Simulation summary

A two-dimensional crystal of MoSSe (uniaxial strain εyy = +1.6%, y in-plane and ⊥ shortest lattice vector) was studied in DFT-PBE, where its calculated band gap Eg equals 1.42 eV.
KF (space group Fm-3m) was studied in DFT (LDA) (remark: without LO-TO splitting), where its ω_max(Γ) equals 214 cm⁻¹. Measurements on it find a highest zone-centre phonon of 185.8 cm⁻¹.
Zr3PtS8 (space group R-3m) (-3% biaxial strain in the (11-20) plane, other dimensions held) was studied in DFT-PBE, where its calculated band gap Eg equals 0.26 eV.
orthorhombic AgH₂OCl (space group Cmcm) was studied in DFT-PBEsol, where its V/N equals 13.2 A^3/atom.
Within DFT (LDA), In2Al2N3P (space group Pmm2) (+3% uniaxial strain along [100]) is found to have a longest N–neighbour distance in the first coordination sphere of 2.169 Å and an average transverse strain of -1.044 %.
tetragonal SrNi₂B₂O₆ (space group I4/mcm) was studied in DFT-r2SCAN, where its maximum atom-resolved spin moment equals 1.600 μ_B.
Within DFT (LDA), tetragonal Mg₂PdZn (space group P4/mmm) is found to have an electronic density of states near the Fermi level (within about 0.2 eV) of 0.299 states/eV per atom.
monoclinic ordered Y₃Sc₀.₅Ga₀.₅N₄ (space group P2/m) was studied in LAK (remark: doubtful), where its electron band mass equals 0.27 mₑ.